TiSiO4 (P2), neutral titanium vacancy defect (Vac_Ti) (site 2 of 3), 36-atom cell; DFT (PBE); mean outward NN displacement Δr around the defect: -0.199 Å; largest host-atom relaxation distance: 1.060 Å
TaMoO4 (P-6m2), gallium replacing molybdenum (Ga_Mo), 1 in 4; DFT (PBE) (remark: doubtful: it includes the strain energy of another functional's geometry); substitution energy: 4.07 eV
GaTa4Se8 (F-43m); DFT-LDA (remark: doubtful); density of states within about 0.4 eV of the Fermi energy: 0.412 states/eV per atom
NbW2CN2 (P-6m2), (11-20) surface, 7.2 Å film; DFT (PBE) (remark: doubtful: it includes the strain energy of another functional's geometry); surface energy γ: 2.95 J/m^2
LaIrSi3 (I4mm); DFT (PBE); a: 4.300 Å; c-axis lattice parameter: 9.892 Å; mass density: 7.544 g cm⁻³; average nearest-neighbor distance: 2.550 Å; min. internuclear distance: 2.393 Å; vs measured: a = 4.282, c = 9.838 Å (diffraction)
IrPtGe2 (Pmc21), (010) facet, 12.6 Å film; DFT (PBE); surface energy γ: 1.61 J/m^2
PbCdTe2 (R-3m); MACE-MPA-0 (machine-learned potential); average volume per atom: 31.9 Å^3/atom
ordered GaSe0.5S0.5 (R3m), 2D sheet, 1 layer; DFT-LDA (remark: doubtful); ionization potential: 5.97 eV
RhGe (Pnma), (100) surface, 8.6 Å film; DFT (PBE); work function Φ: 4.61 eV
ordered Hf0.8Ti0.2S2 (P-1), neutral hydrogen at an interstitial site (H_i), 30-atom cell, from the pure elements; PBE+D3(BJ); ΔEf: 0.28 eV
FeCo2Ni2Pd3 (Pm); vdW-DF-cx; magnetization M: 1.08 μ_B/atom
HfVO4, slab cut parallel to the (010) plane, about 13 Å thick ({110} on the underlying tetragonal axes); DFT-LDA; density of states within about 0.2 eV of the Fermi energy: 0.501 states/eV per atom; spin polarisation in the vicinity of the Fermi level: 99.97 %; largest local spin magnetic moment μ_spin: 0.871 μ_B
Sc3Al2N5 (C2/m), (100) surface, 6.9 Å film; DFT (r2SCAN); CBM depth below vacuum: 2.77 eV
RuCoAl2 (P21); RPBE (remark: doubtful: it includes the strain energy of another functional's geometry); heat of formation: -0.40 eV/atom
NiCu5 (P4/mmm), (110) surface, 3.6 Å film; rSCAN; density of states within about 0.2 eV of the Fermi energy: 0.710 states/eV per atom
Ni (Fm-3m), (111) surface, 6.0 Å film; EAM (force field); surface energy γ: 1.44 J/m^2; vs measured: Ni (Fm-3m): mean surface energy = 1.81 J/m² (at the melting point)
In2SeS (Pmn21), (100) surface, 8.1 Å film; RPBE; ionization potential: 5.33 eV
Cd3ZnS3Se (Ima2), neutral S vacancy (site 2 of 2), 32-atom cell, from the pure elements; MACE-MPA-0 (machine-learned potential); ΔEf: 2.62 eV
δ′-NbN, (10-10) facet, 5.2 Å film; DFT (PBE); work function Φ: 3.53 eV; vs measured: NbN (phase not stated): work function = 3.92 eV
HfZrS2Se2 (P-3m1), neutral antisite sulfur on the selenium sublattice (S_Se), 24-atom cell; PBE0@PBE; computed widest DOS gap near the Fermi level EF: 1.964 eV; computed ε(lowest unoccupied) − ε(highest occupied): 1.964 eV
CdMnTe2 (P3m1); MACE-MPA-0 (machine-learned potential) (remark: not the ground state); K0: 39 GPa; vs measured: Cd0.5Mn0.5Te (alloy, zincblende, F-43m): bulk modulus = 40 GPa (ultrasonic)
AgIr (P4/mmm); DFT (PBE) (remark: doubtful); magnetization M: 0.35 μ_B/atom
TaMoS2Se2 (R3m), chlorine replacing selenium (Cl_Se) (next to 3 Mo), 1 in 8; MACE-MPA-0 (machine-learned potential) (remark: doubtful: it includes the strain energy of another functional's geometry); substitution energy: 0.57 eV
Ca3H2I4 (I4/mmm), (100) surface, 13.4 Å film; DFT (PBEsol); surface energy γ: 0.16 J/m^2
TiC (P63/mmc), (0001) surface, 8.6 Å film; rVV10; CBM depth below vacuum: 4.32 eV
Ti2CN (R-3m), neutral titanium vacancy defect (Vac_Ti) (next to 3 C and 3 N), 32-atom cell, from the pure elements; PET-MAD-S 1.6 (machine-learned potential); ΔEf: 6.13 eV
TiNbO4 (I-4m2), (100) facet, 7.8 Å film; DFT (PBE); computed band gap Eg: 0.00 eV
Ba3SrH6N2Se12 (P-6), S substituting for Se (2-fold site), 1 in 12; HSE06@PBE (remark: doubtful); computed widest DOS gap near the Fermi level EF: 0.755 eV
ThSbTe (P4/nmm), (100) facet, 4.4 Å film; DFT (r2SCAN); computed band gap Eg: 0.00 eV
YNi2Si2 (I4/mmm), (100) facet, 3.9 Å film; DFT (PBE); density of states within about 0.2 eV of the Fermi energy: 0.703 states/eV per atom
TiSi (Cmmm), (010) surface, 18.8 Å film; MACE-MPA-0 (machine-learned potential); surface energy γ: 1.22 J/m^2
cubic perovskite BaZrO3; PBE0@PBE; computed band gap Eg: 5.70 eV; vs measured: band gap = 4.8 eV (cubic perovskite, powder, UV-visible spectroscopy)